DFT results

MACE-MPA-0 (machine-learned potential) predicts that gallium ferrite (space group No. 194) has a volume of 10.9 Å³/atom. hybrid DFT (HSE06) predicts that MgAg2SnSe4 (space group No. 121) has a volume of 27.6 Å³/atom. DFT-PBEsol predicts that K2BaMnV2O8 (space group No. 164) has a volume of 14.4 Å³/atom. Experimentally, it has a volume of 15.02 Å³/atom (293 K, diffraction). vdW-DF gives W3MoO12 (space group No. 47) a volume of 14.2 Å³/atom. hybrid DFT (HSE06) gives RaCaScSbO6 (space group No. 216) a volume of 13.6 Å³/atom. hybrid DFT (HSE06) predicts that Ti5Ag3 (space group No. 123) (remark: doubtful) has a volume of 17.2 Å³/atom. DFT-PBEsol predicts that Pb4SnS4Te (space group No. 107) (under uniaxial strain of -0.5% in the [100] direction) has a volume of 27.6 Å³/atom. DFT (r2SCAN) predicts that Pt4Co4Si3Ge (space group No. 6) has a volume of 12.9 Å³/atom. DFT-PBEsol gives Ag4Hg2Sn2SeS3Te4 (space group Cm) (at 2 GPa) a volume of 27.2 Å³/atom. EAM (force field) predicts that Zr8Co3Cu (space group C222) (-1% biaxial strain in the (010) plane) has a volume of 17.9 Å³/atom. r2SCAN+D3(BJ) gives C2H2N2O (space group No. 62) (at 2 GPa) a volume of 9.7 Å³/atom. BEEF-vdW predicts that ZnHg3Se2Te2 (space group No. 35) has a volume of 32.9 Å³/atom. r2SCAN+D3(BJ) gives Sn3Se5Te (space group No. 146) a volume of 27.4 Å³/atom. DFT (r2SCAN) predicts that SiSn (space group No. 186) has a volume of 27.2 Å³/atom. DFT (r2SCAN) predicts that Na5AuAs2 (space group No. 166) has a volume of 23.3 Å³/atom. DFT (LDA) gives TiW6Al (space group No. 166) a volume of 15.2 Å³/atom.